formula	space group	system	method	remark	result	lab value
Zn4SnP2S3	I-4m2	-	HSEsol	-	mean atomic volume 20.5 A^3/atom	-
Pb2As2O7	C2/m	(021) slab	DFT (r2SCAN)	-	surface energy σ 0.37 J/m2	-
Pd13Be11Ga2	P4/mmm	(001) slab	RPBE	-	E_ads of CH3 (RPBE) 0.24 eV; C adsorption energy minus CH3 adsorption energy (RPBE) 3.77 eV	-
AlV2O5	Cmcm	-	r2SCAN+rVV10	-	maximum local moment m_max 1.11 μ_B; magnetisation μ0M 0.00 T; E(lowest non-FM order) − E(FM) -7.2 meV per magnetic atom	-
Ag16AuTa15O48	R-3	(11-20) surface	DFT (r2SCAN)	may be polar	surface energy σ 1.22 J/m2	-
InTa3S6	R32	-	r2SCAN+rVV10	-	magnetic moment per atom 0.00 μB/atom	-
Sc2Nb3Si4	P21/c	-	DFT (r2SCAN)	-	mass density 5.28 g/cm^3; energy relative to competing phases -83 meV per atom; cohesive energy of the solid 5.98 eV/atom; density of states at the Fermi level 0.42 per eV per atom	-
Gd2O3	R-3m	-	DFT (r2SCAN)	-	modulus of elasticity in shear 33 GPa; modulus of elasticity in tension 92 GPa	Gd2O3 (C2/m): shear modulus = 58.8 GPa (polycrystal, room-temperature moduli extrapolated linearly to zero porosity); Gd2O3 (phase not stated): Young's modulus = 124 GPa (ceramic, containing about 2% Tb, sintered at 1500 C)